- Ta4Nb3 [P6/mmm], (0001)-plane biaxial strain: -2.4%: PBEsol+DMFT maximum long-time d-shell magnetic moment in the paramagnetic phase 0.065 μ_B, highest instantaneous on-site magnetic moment of the d electrons 1.714 μ_B, effective mass enhancement 1.029
- LaRh2Zn3 [P6/mmm], [1-100] axis strained uniaxially by -1%: r²SCAN lowest zone-centre optic mode frequency (negative when imaginary) 86.22 cm⁻¹
- ordered Hg0.2Zn0.8S0.8Te0.2 [R3m]: Stillinger-Weber (force field) elastic tensor component C44 25.02 GPa, ν (Hill average) 0.348, longitudinal wave velocity of the polycrystalline aggregate 5.223 km s⁻¹, polycrystalline transverse sound velocity 2.521 km s⁻¹, Debye temperature from elastic constants 298.0 K
- SrMgAgSn2 [I-4m2], +3% uniaxial strain along [001]: r²SCAN density of states within about 0.2 eV of the Fermi energy 0.215 states/eV per atom, energy difference ΔE with respect to the unstrained lattice 6.015 meV/atom, uniaxial stress (+ tensile, − compressive) 2.356 GPa
- β-CuAlO2: r2SCAN+D3(BJ) (remark: doubtful: it includes the strain energy of another functional's geometry) formation enthalpy -2.14 eV/atom
- SrCaCd2Sn2 [P3m1], on the lattice of SrCaZn2Sn2: GGA-PBEsol mean nearest-neighbour distance 2.887 Å, average distance from the Cd site to the atoms in its nearest-neighbour shell 2.890 Å
- PbSnSeS [Pmm2], +1% biaxial strain in the (100) plane: r²SCAN volume per atom 27.8 Å³ per atom
- KTaO3 [Pm-3m], +2.4% shear strain between [001] and [110]: rev-vdW-DF2 (remark: without LO-TO splitting) top zone-centre optical mode 541 cm⁻¹; vs experiment: unstrained KTaO3 (Pm-3m): highest zone-centre phonon = 546 cm⁻¹ (single crystal, 300 K, hyper-Raman scattering)
- La2Si3 [Imm2]: GGA-PBEsol (remark: doubtful) e-ph coupling constant 0.178, electron mean free path (EMFP) at room temperature 7.777 nm
- Ba3NP [P6_3/mmc]: r²SCAN volume per atom 29.6 Å³ per atom
- BaCu2O2 [I4_1/amd], pressurized to 6 GPa: B3LYP calculated lowest direct bandgap 3.246 eV
- MoAs2 [C2/m], (001)-plane biaxial strain: -0.8%: r²SCAN unit-cell edge length a 8.997 Å, lattice parameter b 3.299 Å, length of lattice vector c 7.759 Å, theoretical density 8.113 g/cm³, mean nearest-neighbour distance 2.530 Å, shortest As–X distance (X in the first shell) 2.420 Å; vs experiment: MoAs2 (C2/m): a = 9.07, b = 3.3, c = 7.73 Å (powder, X-ray diffraction, on the paper's own axes)
- CoNi2IrAl4 [Pmmm]: SOGGA density of states within about 0.2 eV of the Fermi energy 0.451 states/eV per atom
- TiSnS2Te2 [C2]: GGA-PBEsol Debye temperature from elastic constants 102.5 K
- InNiSn [P4_2/mmc]: HSE density of states within about 0.2 eV of the Fermi energy 0.324 states/eV per atom
- VAu [P4/nmm], constrained to the TiAu lattice: r²SCAN magnetization M 0.52 μB/atom
- Rb3NbSeTe3 [R3m]: B1WC calculated E_gap 2.07 eV
- Li6AsBi [P-6m2]: GGA-PBEsol compression modulus 30 GPa
- L21 MnPd2In: rVV10 (remark: without LO-TO splitting) top zone-centre optical mode 175 cm⁻¹
- Ta5Mo2 [R-3m]: GAM density of states within about 0.2 eV of the Fermi energy 0.978 states/eV per atom
- MgRhCuGa [Pmmm]: mBEEF density of states within about 0.2 eV of the Fermi energy 0.469 states/eV per atom, average Fermi velocity 5.597 10⁵ m/s
- Hf2TiSe4Te2 [P3m1]: r2SCAN+D3(BJ)-ATM+SOC formation enthalpy -1.29 eV/atom
- Mg2GeO4 [I-42m]: HSE Debye temperature from elastic constants 445.5 K
- NaTlS2 [R-3m]: PET-OMat-S (machine-learned potential) volume per atom 23.0 Å³ per atom